- KCaF3 (Pm-3m): DFT-r2SCAN volume 17 Å³/atom
- Al$_{4}$PtNi$_{3}$ (Im$\bar{3}$m, #229): DFT (LDA) volume 12 Å³/atom
- SrMg2Sb2 (P-3m1), +2% biaxial strain in the (0001) plane: DFT-PBEsol volume 30 Å³/atom [experiment: unstrained SrMg2Sb2 (P-3m1): volume 29.96 Å³/atom (diffraction)]
- B2 AlRu, at 3 GPa: DFT-PBE volume 13 Å³/atom [experiment: AlRu (Pm-3m) at ambient pressure: volume 13.39 Å³/atom (diffraction)]
- ordered Si$_{0.5}$Ge$_{0.5}$ (P$\bar{3}$m1, #164): DFT-r2SCAN volume 21 Å³/atom
- alpha-GeTe (R3m), +2% biaxial strain in the (11-20) plane: DFT-PBEsol volume 27 Å³/atom [experiment: unstrained GeTe (Fm-3m): volume 27.16 Å³/atom (diffraction)]
- C15 Be$_{2}$Ta: DFT-r2SCAN volume 11 Å³/atom
- Be3ZnSe4 (P-43m): DFT (LDA) volume 18 Å³/atom